First-principles data

compound, symmetry, method, compression modulus [GPa], measured
orthorhombic Li2Ni7Ga3, "Fmmm, #69", r²SCAN, 156, -
cubic CaPd3O4, "Pm-3n, #223", r²SCAN, 184, -
W3B, Cmcm, r²SCAN, 333, -
cubic Y4IrAg, "F-43m, #216", r²SCAN, 64, -
trigonal Sc3PdCu8, "P3m1, #156", r²SCAN, 128, -
rhombohedral Y2SiTe, "R-3m, #166", r²SCAN, 64, -
cubic YZr3N4, "Pm-3m, #221", r²SCAN, 239, -
inverse perovskite Er3InN, -, PBEsol, 101, -
cubic LuCu4In, "F-43m, #216", r²SCAN, 123, -
hexagonal PrRu3B2, "P6/mmm, #191", r²SCAN, 227, -
tetragonal Hf4CN, "I41md, #109", r²SCAN, 194, -
tetragonal K3Ta2O7, "I4/mmm, #139", r²SCAN, 106, -
trigonal Ti3Cu4Al2, "P-3m1, #164", r²SCAN, 140, -
monoclinic Zn2Sn2As3P, "C2, #5", r²SCAN+rVV10, 68, -
tetragonal RbNdTe4, "P4/nbm, #125", r²SCAN, 27, -
orthorhombic Au5ZnGa, "Cmcm, #63", r²SCAN, 128, -
monoclinic UZr5C6, "C2/m, #12", r²SCAN, 230, -
rhombohedral Ba3LaO4, "R-3m, #166", r²SCAN+rVV10, 91, -
monoclinic Y4CN, "C2/m, #12", r²SCAN, 76, -
cubic Sc4Se3S, "Pm-3m, #221", r²SCAN, 92, -
ZrSeS, P3m1, r²SCAN+D4, 32, -
Sr2VCl6, P21/c, r²SCAN+U, 29, -
tetragonal NaAgGa2O4, "I-4, #82", r²SCAN, 96, -
tetragonal YCu4Si2, "P42/mnm, #136", r²SCAN, 129, -
rhombohedral Cs10Mo6N15, "R-3c, #167", r²SCAN, 45, -
hexagonal ScOsGe, "P-62m, #189", r²SCAN, 179, -
D88 Ti5Si3, -, r²SCAN, 148, "bulk modulus 140 GPa (single crystal, Hill average of elastic constants measured by resonance)"
cubic Lu6Zn23, "Fm-3m, #225", r²SCAN, 91, -
monoclinic AgCrF4, "P21/c, #14", r²SCAN, 49, -
monoclinic PrP2, "P21/c, #14", r²SCAN+rVV10, 82, -
hexagonal ScZrPt6, "P63/mmc, #194", r²SCAN, 227, -
monoclinic K5Sb2P2, "C2/m, #12", r²SCAN, 17, -